DFT results

- Sn2PtS4Se2 [C2/m], -0.5% biaxial strain in the (100) plane: GW (G0W0 from HSE06) calculated band gap 1.6 eV
- trigonal W₂MoGeC₄ [P3m1], ε_biax = -0.5% in the (112̄0) plane: DFT (LDA) density of states within about 0.2 eV of the Fermi level 0.537 states/eV per atom
- TiPt3S3Se5 [Pm]: rev-vdW-DF2 density of states within about 0.4 eV of the Fermi level 0.270 states/eV per atom
- orthorhombic Ta₃NbW₂Ag₂ [Pmm2]: DFT-r2SCAN density of states within about 0.2 eV of the Fermi level 0.839 states/eV per atom
- rhombohedral MgY₂HfO₆ [R3̄]: DFT-PBEsol electron effective mass 0.61 m_e
- cubic SrPdF₆ [Fm3̄m], ε_biax = +2% in the (001) plane: DFT-PBEsol mean electronic relative permittivity 2.233, long-wavelength refractive index (mean over directions) 1.494, birefringence (extraordinary less ordinary index) 0.005
- orthorhombic HfSi₃C₄ [Amm2], using the TiSi₃C₄ cell parameters: DFT-r2SCAN calculated smallest direct gap 2.001 eV
- BiTeF [P63mc]: DFT (LDA) bulk modulus 39 GPa
- monoclinic Na₂BiInS₄ [P2/m]: SevenNet-0 (machine-learned potential) bulk modulus 43 GPa
- orthorhombic YZr₃ [Pmm2]: rev-vdW-DF2 volume 25 Å³/atom
- tetragonal ordered MoGe₀.₅Si₁.₅ [P4/mmm]: SCAN density of states within about 0.4 eV of the Fermi level 0.113 states/eV per atom
- cubic polonium(IV) oxide [Fm3̄m], (001)-plane biaxial strain: +3%, cell clamped out of plane: DFT-HSE06 lowest optical phonon at the zone centre (negative if imaginary) -139.6 cm⁻¹
- Rh2O3(II)-type diindium trioxide, ε_biax = +4.5% in the (001) plane: r2SCAN+D3(BJ)-ATM (remark: without LO-TO splitting) highest zone-center phonon 623 cm-1 [lab value: In2O3 (Ia-3): highest zone-centre phonon = 636 cm⁻¹ (at 10 K, by Raman spectroscopy, on a single crystal)]
- monoclinic RuGe₂ [C2/m], under 20 GPa: DFT-r2SCAN (remark: without LO-TO splitting) highest zone-center phonon 388 cm-1
- orthorhombic In₃AlP₃As [Amm2]: DFT-HSE06 calculated smallest direct gap 1.683 eV
- tetragonal CsCaP [P4/nmm], under 2 GPa: DFT-HSE06 calculated band gap 2.3 eV